Calculated properties

Calculations on VCoGe [P63/mmc] (-0.8% biaxial strain in the (0001) plane) with PBEsol (remark: without LO-TO splitting) yield a highest Γ-point phonon frequency of 313 cm⁻¹.

Calculations on titanium orthosilicate (TiSiO₄) [No. 65] (at 20 GPa) with PBEsol yield a cell volume per atom of 8.5 Å³/atom.

Calculations on CoNi2Ag [R-3m] with r2SCAN-L (remark: doubtful: it includes the strain energy of another functional's geometry) yield an E_f of 0.21 eV per atom.

With r2SCAN, we obtain for ordered Ga₀.₅Al₀.₅P [No. 115] (at 1.5 GPa) a dilatation ΔV/V of -1.607 %.

With PET-OMat-S (machine-learned potential), we obtain for ordered Cd₀.₅Hg₀.₂₅Zn₀.₂₅Se [No. 8] (+0.8% biaxial strain in the (001) plane) a cell volume per atom of 28.7 Å³/atom.

With r2SCAN, we obtain for Cu1 Mg1 O2 [No. 67] (-3% uniaxial strain along [010]) a frequency of the lowest Γ-point optical mode (negative values denote imaginary frequencies) of 142.4 cm⁻¹.

Calculations on Ca1 Cl6 Rb1 Sb1 [No. 149] with HSE06 (remark: doubtful: two programs disagree under PBEsol) yield a unit-cell parameter c of 7.213 angstrom.

With LDA, we obtain for Au3 In2 Mg1 [No. 164] (remark: doubtful: it includes the strain energy of another functional's geometry) an E_f of -0.31 eV per atom.

With LDA, we obtain for ZrSSe [P21/m] (+1.5% biaxial strain in the (100) plane) a cell volume per atom of 23.1 Å³/atom.

With TASK, we obtain for Ge1 O8 Sc4 [No. 12] a computed bandgap of 4.76 eV.

Calculations on selenium (Se) [No. 12] with r2SCAN+D3(BJ) yield a frequency of the lowest Γ-point optical mode (negative values denote imaginary frequencies) of -48.53 cm⁻¹.

With SG4, we obtain for Fe1 Mn2 Ni1 [No. 25] a frequency of the lowest Γ-point optical mode (negative values denote imaginary frequencies) of 146.7 cm⁻¹.

With HSE06, we obtain for Cu2 Ge2 Sm1 [No. 139] (remark: not the ground state) a density of states within about 0.2 eV of the Fermi energy of 0.401 states/eV per atom, a spin polarisation of the electronic states near the Fermi level of 31.78 % and a highest spin magnetic moment among all atomic sites of 5.792 μ_B.

With EAM (force field), we obtain for Pt5 W1 [No. 189] (at 1.5 GPa) a cell volume per atom of 15.6 Å³/atom.

Calculations on Cr1 Ge1 Te3 [No. 148] with optB88-vdW yield a highest spin magnetic moment among all atomic sites of 3.101 μ_B. When it is measured, the ordered moment is 3 μB (layered van der Waals crystal, ferromagnetic, single crystal, for Cr, 10 K, magnetization).

With PBEsol, we obtain for Au2 Ba1 Ga1 Zn1 [No. 119] (remark: without LO-TO splitting) a highest Γ-point phonon frequency of 162 cm⁻¹.

With r2SCAN, we obtain for Cd2HgTe3 [Imm2] a frequency of the lowest Γ-point optical mode (negative values denote imaginary frequencies) of 24.90 cm⁻¹, an average κL at room temperature of 1.529 W/m·K and a lattice thermal conductivity (κxx + κyy + κzz)/3 at room temperature with one isotope per element of 1.535 W/m·K.

Calculations on Ga1 Mo1 Nb1 Sc1 [No. 99] (+1% biaxial strain in the (110) plane) with PET-OMat-S (machine-learned potential) yield a strain energy of 2.333 meV atom⁻¹ and an average in-plane stress (σxx + σyy)/2 (tensile > 0) of 2.037 GPa.

Calculations on Hf1 S4 Se2 V2 [No. 164] (on the lattice of HfZr2S4Se2) with HSE06+D3(BJ) yield a net spin moment of 0.27 Bohr magnetons per atom.

With GW (G0W0 from r2SCAN), we obtain for Nb1 Rb3 Se1 Te3 [No. 160] (-1.2% biaxial strain in the (0001) plane) a computed min. direct gap of 2.609 eV.

Calculations on F4 Tl2 V1 [No. 139] (+0.8% biaxial strain in the (001) plane) with r2SCAN yield a computed bandgap of 0.00 eV.

Calculations on Cl3 I1 Pt1 [No. 12] (+1.2% biaxial strain in the (001) plane) with LC-ωPBE+SOC yield a computed min. direct gap of 6.087 eV.

With HSE06, we obtain for In3Ga3P5Bi [Cm] an average electron effective mass of 0.07 m₀.

With PBEsol, we obtain for Na1 Sb1 Sr1 [No. 216] a shear modulus (VRH average) of 14.39 GPa, a VRH-averaged elastic modulus E of 36.46 GPa, a c11 of 47.12 GPa, a c12 of 15.60 GPa and a c44 of 13.53 GPa.

Calculations on Au1 Br1 Ca2 O2 [No. 166] with MACE-MPA-0 (machine-learned potential) yield an E_f of -2.17 eV per atom.

Calculations on As2 Ir2 Sr1 [No. 139] with HSE06 yield a cell volume per atom of 19.9 Å³/atom.

With PBEsol, we obtain for Hg1 O2 Rb2 [No. 139] (-1% biaxial strain in the (110) plane) a frequency of the lowest Γ-point optical mode (negative values denote imaginary frequencies) of 57.63 cm⁻¹, an average κL at room temperature of 2.089 W/m·K, a κ_lat ⊥ c at room temperature of 1.653 W/m·K, a lattice thermal conductivity parallel to c (300 K) of 2.961 W/m·K and a lattice thermal conductivity (κxx + κyy + κzz)/3 at room temperature with one isotope per element of 2.097 W/m·K.

Calculations on Ni4 W1 [No. 166] with HISS (remark: doubtful: the cell isn't fully relaxed) yield a net spin moment of 0.70 Bohr magnetons per atom.

With HSE06, we obtain for Ag1 Pt5 [No. 123] an E_f of 0.00 eV per atom.

Calculations on WO3 [P-421m] (-1.5% biaxial strain in the (100) plane) with HSE06 (remark: without LO-TO splitting) yield a highest Γ-point phonon frequency of 1082 cm⁻¹.

With rVV10, we obtain for S3 Se2 Te1 Ti3 [No. 156] (remark: without LO-TO splitting) a highest Γ-point phonon frequency of 352 cm⁻¹.

With PBEsol, we obtain for In1 Pt1 Ti1 [No. 194] an E_f of -0.60 eV per atom.